Ti6Sn2P [P-62m, hexagonal] was studied in r2SCAN, where its average volume per atom equals 17.5 Å³/atom.

Mn2VO5 [C2/c] was studied in r²SCAN+U, where its average volume per atom equals 12.3 Å³/atom.

Ag3Al5 [R3m, rhombohedral] was studied in r2SCAN, where its average volume per atom equals 16.4 Å³/atom.

MgB2O4 [C2/c, monoclinic] was studied in r2SCAN, where its average volume per atom equals 7.8 Å³/atom.

AuGeTe [Pmn21, orthorhombic] was studied in LDA, where its average volume per atom equals 24.1 Å³/atom.

Within HSE06, ordered In1.5Al0.5O3 [R-3, rhombohedral] is found to have an average volume per atom of 11.8 Å³/atom.

NbSbO5 [C2/c, monoclinic] was studied in r²SCAN+rVV10, where its average volume per atom equals 12.2 Å³/atom.

Within r²SCAN+U, BiNi2InO6 [R3, rhombohedral] is found to have an average volume per atom of 11.6 Å³/atom.

Within PBEsol, Sc2Ni12P7 [P-6, hexagonal] is found to have an average volume per atom of 11.6 Å³/atom. As measured, it has a volume of 12.03 Å³/atom (diffraction).

Within r2SCAN, Hf6ON [R-3, rhombohedral] is found to have an average volume per atom of 17.2 Å³/atom.

KNa2GdBr6 [R3, rhombohedral] was studied in r²SCAN+rVV10, where its average volume per atom equals 32.4 Å³/atom.

SrYScTe4 [Pnma] was studied in r²SCAN+rVV10, where its average volume per atom equals 32.4 Å³/atom.

Within r2SCAN, cubic pyrochlore Ca2Nb2O7 is found to have an average volume per atom of 12.9 Å³/atom. Experiment gives it a volume of 12.56 Å³/atom (diffraction).

Pr2Pt4Al3 [Cmce, orthorhombic] was studied in r2SCAN, where its average volume per atom equals 18.8 Å³/atom.

SrSn3S4 [R-3m, rhombohedral] was studied in HSEsol, where its average volume per atom equals 24.7 Å³/atom.

Within r2SCAN, Ho5S7 [C2/m, monoclinic] is found to have an average volume per atom of 22.4 Å³/atom.